[GGA-PBEsol] magnetite (iron(II,III) oxide), -1.5% [001] uniaxial strain (remark: doubtful; without LO-TO splitting): top zone-centre optical mode = 627 cm-1; vs experimental value: unstrained Fe3O4 (cubic spinel (above Verwey transition), Fd-3m): highest zone-centre phonon = 670 cm⁻¹ (single crystal, 150 K, polarized Raman scattering)
[HSE06+D3(BJ)] PSCl [P3m1, no. 156]: volume = 19.4 Å^3/atom
[r²SCAN] Ti2Pt2AlSb [I-42d, no. 122] (remark: doubtful): hole effective mass mh* harmonically averaged over directions = 0.994 m₀
[MS1] Cd2SeTe [I-42d], at 1.5 GPa: volume = 31.0 Å^3/atom
[HSE] MgHgSe2 [P3m1, no. 156]: density = 5.688 g/cc, mean nearest-neighbour distance = 2.616 Å, cell parameter a = 4.304 Å, unit-cell edge length c = 13.93 Å, average of the 4 shortest interatomic distances from the Se site = 2.629 Å
[rev-vdW-DF2] germanium diselenide [C222, no. 21]: density of states within about 0.2 eV of the Fermi energy = 0.184 states/eV per atom, Fermi-surface average of vF = 2.301 10⁵ m/s
[PET-OMAD-S (machine-learned potential)] HfAg5 [P-62m, no. 189]: volume = 17.2 Å^3/atom
[r²SCAN] BaTeSeS [Pmm2, no. 25] (remark: doubtful: the cell and its end members may not have kept one structure): BaTeSe2–BaTeS2 mixing energy (P4mm endmembers as reference) = 13.13 meV per atom
[HSE] ZrTiSi [I4/mmm, no. 139], under biaxial strain of +2.4% in the (001) plane: calculated electronic band gap = 0.00 eV
[GGA-PBEsol] BaCaPdCd [R3m]: density of states within about 0.2 eV of the Fermi energy = 0.670 states/eV per atom, Fermi-surface average of vF = 3.789 10⁵ m/s, polycrystalline shear modulus in the Voigt-Reuss-Hill approximation = 5.90 GPa, polycrystalline Young's modulus (Hill) = 16.50 GPa, C11 = 45.10 GPa, C12 = 40.29 GPa
[r²SCAN] Mg3YPd4 [P4/mmm, no. 123]: enthalpy of formation = -0.75 eV per atom
[GGA-PBEsol] Cu2HgSiS4 [I-42m, no. 121]: average electron effective mass = 0.13 m₀
[TM] BaSrNi2O6 [Fm-3m, no. 225] (remark: doubtful): volume = 11.5 Å^3/atom
[r²SCAN] Mg5HgSe4Te2 [P3m1, no. 156]: density = 4.240 g/cc, mean nearest-neighbour distance = 2.616 Å, cell parameter a = 4.365 Å, unit-cell edge length c = 21.20 Å, average of the 4 shortest interatomic distances from the Mg site = 2.658 Å
[rMS-RPBEl] TiCoPdGa [I-4m2, no. 119], under 4 GPa pressure: volume = 13.2 Å^3/atom
[r²SCAN] delta′-NbN [P63/mmc], +1.5% uniaxial strain along [1-100] (remark: without LO-TO splitting): top zone-centre optical mode = 659 cm-1
[HSE] BaPAs [P21/m, no. 11] (remark: without LO-TO splitting): top zone-centre optical mode = 410 cm-1
[r²SCAN] In2B5P3As4 [R3m, no. 160]: enthalpy of formation = 0.03 eV per atom
[HSE06+D3(BJ)] InGa2TeSe2 [P3m1, no. 156], under biaxial strain of +2.4% in the (0001) plane: calculated electronic band gap = 0.46 eV
[r²SCAN] Nb2BAs [P63/mmc, no. 194]: density of states within about 0.2 eV of the Fermi energy = 0.278 states/eV per atom
[GW (G0W0 from r²SCAN)] tristrontium aluminate [I4/mmm, no. 139]: calculated electronic band gap = 3.88 eV; vs experimental value: Sr3Al2O6 (Pa-3): band gap = 6.3 eV
[HSE12s] L10 iron platinum [P4/mmm, no. 123], +3% [100] uniaxial strain: density of states within about 0.2 eV of the Fermi energy = 0.314 states/eV per atom, DOS spin polarization near EF = -43.66 %, largest atomic spin magnetic moment = 3.632 μ_B, uniaxial stress σ (positive in tension) = 4.215 GPa; vs experimental value: FePt (P4/mmm): ordered moment = 2.8 μB (for Fe, by neutron diffraction, on a bulk sample)
[optB88-vdW] InAl3PAs3 [Pmm2, no. 25]: calculated minimum vertical band gap = 1.164 eV
[HSE] Pt7Pd [Fm-3m, no. 225]: calculated electronic band gap = 0.00 eV